DFT results

formula	symmetry	case	theory	remark	result	experimental value
monoclinic Al₂PAs	Cm, no. 8	-	DFT (r2SCAN)	doubtful	conduction-band effective mass 0.32 m_0	-
CaZn2P2	P-3m1	-	DFT (PBEsol)	-	atomic volume 18.5 Å3/atom	volume 19.31 Å³/atom (diffraction)
VNiSi	F-43m	+4.5% biaxial strain in the (111) plane	DFT-LDA	-	magnetic moment 0.31 μ_B/atom	-
tetragonal Ga₃Ta	I4/mmm, no. 139	under biaxial strain of +2% in the (001) plane	MS2	-	density of states within about 0.2 eV of the Fermi energy 0.219 states/eV per atom	-